Calculations on Ag2CuAl4 (Imm2) with r2SCAN+D3(BJ) yield an average volume per atom of 15.2 A^3/atom.
With DFT (PBEsol), we obtain for Ga2InPSb2 (Cm) an average volume per atom of 27.2 A^3/atom.
With r2SCAN meta-GGA, we obtain for Sn4AuNi2 (R-3m) an average volume per atom of 19.7 A^3/atom.
Calculations on Sn4AuCo (R-3m) with r2SCAN meta-GGA yield an average volume per atom of 22.1 A^3/atom.
Calculations on Sn2Zn4Sc3 (P-62m) with HSE06 hybrid DFT yield an average volume per atom of 19.3 A^3/atom.
With r2SCAN+D3(BJ)-ATM, we obtain for Pd2PTe3 (P-3m1) an average volume per atom of 22.7 A^3/atom.
Calculations on Zn5Cu4Rh (P4/mmm) with DFT (PBEsol) yield an average volume per atom of 12.5 A^3/atom.
With r2SCAN meta-GGA, we obtain for HfMnIr2 (Fm-3m) an average volume per atom of 15.9 A^3/atom.
With r2SCAN meta-GGA, we obtain for Ca2Ni (Cmcm) an average volume per atom of 28.3 A^3/atom.
Experiment gives SrIn2O4 (Pnma) a volume of 13.10 Å³/atom (diffraction). With r2SCAN meta-GGA, we obtain for SrIn2O4 (P21/m) an average volume per atom of 14.8 A^3/atom.
When TeO2 (P41212) is measured, the volume is 14.70 Å³/atom (diffraction). With MACE-MPA-0 (machine-learned potential), we obtain for TeO2 (Ima2) an average volume per atom of 17.7 A^3/atom.
Calculations on alpha-Rb2Te with r2SCAN meta-GGA yield an average volume per atom of 46.6 A^3/atom.
Calculations on Al4GaP2Sb3 (Imm2) with MACE-MPA-0 (machine-learned potential) yield an average volume per atom of 25.7 A^3/atom.
With r2SCAN meta-GGA, we obtain for Ni5As (C2/m) an average volume per atom of 11.0 A^3/atom.
With HSE06 hybrid DFT, we obtain for Cu2CaSr3Sb2 (P-4m2) an average volume per atom of 29.3 A^3/atom.
With DFT (PBEsol), we obtain for Ru3Sr2BaO9 (R3m) an average volume per atom of 12.9 A^3/atom.
With PET-OMat-S (machine-learned potential), we obtain for Ni3Co3WTa (Amm2) an average volume per atom of 11.9 A^3/atom.
With PET-OMat-S (machine-learned potential), we obtain for PdFeHf2Sb2 (I-42d) an average volume per atom of 20.0 A^3/atom.
With vdW-DF3-opt1, we obtain for Nb2PtS4Se2 (C2/m) an average volume per atom of 19.8 A^3/atom.
With r2SCAN meta-GGA, we obtain for Mn3CrV4 (P4/mmm) an average volume per atom of 11.8 A^3/atom.
In experiments on SrVO3 (Pm-3m), the volume is 11.32 Å³/atom (diffraction). With r2SCAN meta-GGA, we obtain for SrVO3 (P21/m) an average volume per atom of 15.1 A^3/atom.
Calculations on HfWNiSi3 (Pm) with PET-OMat-S (machine-learned potential) yield an average volume per atom of 15.0 A^3/atom.
Calculations on ZrTi3Fe2As3 (Amm2) with PET-OMat-S (machine-learned potential) yield an average volume per atom of 15.3 A^3/atom.
With DFT (PBEsol), we obtain for MnCr5 (C2/m) an average volume per atom of 11.0 A^3/atom.
With DFT (PBEsol), we obtain for InAu4Sb3 (Cmmm) an average volume per atom of 22.4 A^3/atom.
With SevenNet-l3i5 (machine-learned potential), we obtain for Au3Pd2Ca2 (C2/m) an average volume per atom of 21.0 A^3/atom.
Calculations on Co2SrO3 (Cmmm) with r2SCAN meta-GGA yield an average volume per atom of 13.0 A^3/atom.
Calculations on V4TiZrN2 (Imma) with r2SCAN meta-GGA yield an average volume per atom of 12.4 A^3/atom.
With GFN1-xTB (tight binding), we obtain for Ga4Al2AsP5 (P1) an average volume per atom of 22.2 A^3/atom.
Calculations on Ni3Al (Pmmn) with DFT (PBEsol) yield an average volume per atom of 10.9 A^3/atom.
Calculations on Au3LiNaKP2 (R3m) with AM05 yield an average volume per atom of 22.1 A^3/atom.
Calculations on VGe2 (Fmmm) with PET-OMAD-S (machine-learned potential) yield an average volume per atom of 14.3 A^3/atom.